First-principles data

1. Ge2SiN4 (space group P21/m), -0.75% biaxial strain in the (001) plane: PBE0@PBE computed band gap 5.3 eV
2. TlAlO2 (space group Fd-3m): PET-MAD-S 1.6 (machine-learned potential) volume 16 Å³ per atom [expt.: TlAlO2 (R-3m): volume 14.90 Å³/atom (diffraction)]
3. Pb3O2Se (space group I4/mmm): GGA-PBEsol lowest optical phonon at the zone centre (negative if imaginary) -181.0 cm⁻¹
4. CaTiSiO5 (space group C2/c), +1.5% biaxial strain in the (100) plane: GGA-PBEsol computed band gap 3.0 eV
5. aluminum antimonide (AlSb), -2.4% uniaxial strain along [110], other dimensions held: LDA computed smallest direct gap 1.383 eV [expt.: unstrained AlSb (zincblende, F-43m): smallest direct gap 2.39 eV (0 K)]
6. chalcopyrite silver gallium sulfide: HSE06@PBE computed band gap 2.1 eV [expt.: band gap 2.7 eV (300 K, thermal gap)]
7. Nb2WCrN4 (space group Amm2): GGA-PBE density of states within about 0.2 eV of the Fermi level 0.362 states/eV per atom, spin polarisation near the Fermi level 64.12 %, largest spin moment on one atom 1.590 μB
8. MoWTe4 (space group P-6m2), -3% biaxial strain in the (0001) plane: rev-vdW-DF2 lattice constant a 3.443 Å, lattice constant c 14.33 Å, density 8.920 g/cm³, mean distance to the nearest neighbour 2.725 Å, shortest distance from Mo to its first shell of neighbours 2.722 Å, longest distance from Mo to its first shell of neighbours 2.722 Å
9. 3R-calcium disilicide, -2.4% biaxial strain in the (0001) plane: GGA-PBE volume 22 Å³ per atom [expt.: unstrained CaSi2 (P-3m1): volume 22.25 Å³/atom (diffraction)]
10. Co6Rh (space group Cmcm): vdW-DF-cx net magnetic moment 1.5 μB per atom
11. Pt4GeSi3 (space group Pm), -1.5% uniaxial strain along [010], other dimensions held: WC density of states within about 0.2 eV of the Fermi level 0.228 states/eV per atom
12. NbTi2HfSi8 (space group Amm2), +4.5% biaxial strain in the (001) plane, other dimensions held: LDA computed band gap 0.0 eV
13. TiSi2O6 (space group C2), -1.6% biaxial strain in the (001) plane: GGA-PBEsol energy relative to the unstrained cell 1.850 meV/atom, mean in-plane stress, positive in tension -0.888 GPa
14. InAlAsBi (space group Pm): GGA-PBE formation energy -0.1 eV per atom
15. HfNiSi (space group F-43m), at 8 GPa: PET-OMat-S+D3(BJ) (machine-learned potential) lowest optical phonon at the zone centre (negative if imaginary) 270.4 cm⁻¹
16. Pb3SnTi2O9 (space group Cm), +1% uniaxial strain along [010]: LDA (remark: doubtful: the cell may not be fully relaxed) mean electron effective mass 1.22 electron masses